Compound	Space group	System	Method	Remark	Result	measured
Zn2Al2Se5	P2_1, no. 4	-	HSEsol	-	calculated E_g (direct) 3.04 eV; density 4.57 g cm⁻³; signed distance to the hull of all other phases (positive above) 29 meV per atom	-
ScCo2Si	Fm-3m	-	r2SCAN meta-GGA	-	formation energy from the elements -0.53 eV/atom	-
V4P3S	P6_3/mmc, no. 194	-	r2SCAN meta-GGA	-	atomic volume 14.2 A^3/atom	-
In5Al7S18	P1	-	HSE06 hybrid DFT	-	magnetic moment 0.00 Bohr magnetons per atom	-
LaCo3Ni2	P6/mmm	-	r2SCAN meta-GGA	the magnetic order is undecided	maximum local magnetic moment 1.80 μB; μ_0M_s 0.69 T; absolute spin polarisation at the Fermi level 70 %; energy of the lowest non-ferromagnetic order relative to the ferromagnetic state 0.0 meV per magnetic atom	-
InGaS2	C2/c	-	r2SCAN+rVV10	-	magnetic moment 0.00 Bohr magnetons per atom	-
Rb3TlCu2Nb2O2Te6	P-1, no. 2	-	r2SCAN meta-GGA	-	density 4.86 g cm⁻³; signed distance to the hull of all other phases (positive above) 46 meV per atom; cohesive energy 3.83 eV/atom	-
BaHfN2	Pna2_1, no. 33	-	DD-RSH-CAM with spin-orbit coupling	-	calculated E_gap 3.44 eV	BaHfN2 (P4/nmm): band gap 2.17 eV (polycrystal, optical absorption edge)
Re2B2C	P6_3/mmc, no. 194	-	r2SCAN meta-GGA	-	formation energy from the elements -0.24 eV/atom	-
CuTe	P-3m1	-	r2SCAN+D4	-	density 6.73 g cm⁻³; N(E_F) 0.53 per eV per atom	CuTe (orthorhombic, Pmmn): density 7.09 g/cm³ (298 K)
GdFe15InSi15O48	P1, no. 1	-	r2SCAN+U	-	formation energy from the elements -2.49 eV/atom	-
Ce2MnN3	Immm, no. 71	-	r2SCAN+rVV10	-	shear modulus μ 108 GPa; Young's modulus 264 GPa	-
Na3Be2ZnP3	Cmcm, no. 63	(001) facet	r2SCAN meta-GGA	-	surface energy γ 0.62 J/m2	-
HfNi2Cu4Ga6	Immm, no. 71	-	DFT (PBEsol)	-	formation energy from the elements -0.34 eV/atom	-
Li4SiO4	Cmcm, no. 63	-	HSE06 hybrid DFT	-	calculated E_gap 7.35 eV	-
Ba4Zr3TiO12	P4/mmm, no. 123	-	HSE06 with spin-orbit coupling where it matters, over all directions	-	effective mass of electrons 0.75 m_e	-